{"formula": "monoclinic Li5 Nb1 O5", "sg": "C2/m, no. 12", "xc": "the RPA on the volume (on r2SCAN's orbitals)", "RPA atomic volume [A^3/atom]": 9.66}
{"formula": "KLiF2", "sg": "P4/nmm", "xc": "the RPA on the volume (on r2SCAN's orbitals)", "RPA atomic volume [A^3/atom]": 12.99}
{"formula": "K2NaAlO3", "sg": "Cmme", "xc": "the RPA on the volume (on PBEsol's orbitals)", "RPA atomic volume [A^3/atom]": 15.35}
{"formula": "monoclinic Cs1 H3 Li2 O3", "sg": "P2_1/m, no. 11", "xc": "the RPA on the volume (on r2SCAN's orbitals)", "RPA atomic volume [A^3/atom]": 11.34}
{"formula": "tetragonal As2 Mn2 Ra1", "sg": "I4/mmm, no. 139", "xc": "the RPA on the volume (on r2SCAN's orbitals)", "RPA atomic volume [A^3/atom]": 24.41}
{"formula": "monoclinic C4 Hf5 Zr1", "sg": "C2/m, no. 12", "xc": "the RPA on the volume (on r2SCAN's orbitals)", "RPA atomic volume [A^3/atom]": 14.81}
{"formula": "rhombohedral La1 Li3 S3", "sg": "R-3, no. 148", "xc": "the RPA on the volume (on r2SCAN's orbitals)", "RPA atomic volume [A^3/atom]": 20.85}
{"formula": "trigonal Cl3 K2 Na1", "sg": "P-3m1, no. 164", "xc": "the RPA on the volume (on PBEsol's orbitals)", "RPA atomic volume [A^3/atom]": 27.86}
{"formula": "Mg4TiN4", "sg": "P-1", "xc": "the RPA on the volume (on r2SCAN's orbitals)", "RPA atomic volume [A^3/atom]": 11.92}
{"formula": "monoclinic B2 Be1 Na2 O5", "sg": "C2/c, no. 15", "xc": "the RPA on the volume (on PBEsol's orbitals)", "RPA atomic volume [A^3/atom]": 10.34, "expt.": "volume = 10.51 Å³/atom (293 K, diffraction)"}
{"formula": "CeRuB2", "sg": "Pnma", "xc": "the RPA on the volume (on r2SCAN's orbitals)", "RPA atomic volume [A^3/atom]": 12.77}
{"formula": "orthorhombic P2 Th1", "sg": "Pnma, no. 62", "xc": "the RPA on the volume (on r2SCAN's orbitals)", "RPA atomic volume [A^3/atom]": 21.58}
{"formula": "Th4PS3", "sg": "Pm-3m", "xc": "the RPA on the volume (on r2SCAN's orbitals)", "RPA atomic volume [A^3/atom]": 23.32}
{"formula": "cubic Ac1 B6", "sg": "Pm-3m, no. 221", "xc": "the RPA on the volume (on r2SCAN's orbitals)", "RPA atomic volume [A^3/atom]": 10.55}
{"formula": "FeB-type HfSi", "sg": "Pnma", "xc": "the RPA on the volume (on r2SCAN's orbitals)", "RPA atomic volume [A^3/atom]": 16.86, "expt.": "volume = 16.97 Å³/atom (diffraction)"}
{"formula": "monoclinic H2 K1 O2 Rb1", "sg": "P2_1, no. 4", "xc": "the RPA on the volume (on r2SCAN's orbitals)", "RPA atomic volume [A^3/atom]": 14.72}